DFT results

Task: estimate the SevenNet-0+D3(BJ) (machine-learned potential) result for hexagonal yttrium indium gallium oxide (Y2InGaO6) (space group P-6m2).
Answer: volume 13.5 Å³/atom

Q: What does HSE06@PBE give for a 2D form of ordered InSe0.5S0.5 (biaxial in-plane strain ε = +1.2%)?
A: The calculated band gap is 2.13 eV.

Task: estimate the MS2 result for L12-ordered Fe3Pd.
Answer: density of states within about 0.2 eV of the Fermi level 1.021 states/eV per atom, mean Fermi velocity 3.220 10⁵ m/s, spin polarisation near the Fermi level -72.06 % and largest spin moment on one atom 2.812 μB

Task: estimate the PET-OMAD-S (machine-learned potential) result for orthorhombic indium gallium aluminum arsenide (InGaAlAs3) (space group Imm2).
Answer: bulk modulus 61 GPa

Q: What does GGA-PBE give for orthorhombic ordered TiGa0.5Al0.5 (space group Cmmm)?
A: The density of states within about 0.2 eV of the Fermi level is 0.854 states/eV per atom and the mean Fermi velocity is 3.209 10⁵ m/s.

Task: estimate the MACE-MPA-0 (machine-learned potential) result for stannite Cu2ZnGeSe4 (biaxially strained by +1% in the (001) plane).
Answer: volume 22.8 Å³/atom
Experimentally, unstrained Cu2ZnGeSe4 (I-42m) has a volume of 21.73 Å³/atom (diffraction).

Q: What does GGA-PBE give for rhombohedral rubidium lutetium selenide (RbLuSe2) (space group R-3m) (uniaxial strain ∥ [0001]: -1.5%)?
A: The lowest optical phonon at the zone centre (negative if imaginary) is 66.18 cm⁻¹.

Task: estimate the GFN1-xTB (tight binding) result for anatase TiO2 ((100)-plane biaxial strain: +1.6%, cell clamped out of plane).
Answer: energy relative to the unstrained cell 4.014 meV/atom and mean in-plane stress, positive in tension 3.716 GPa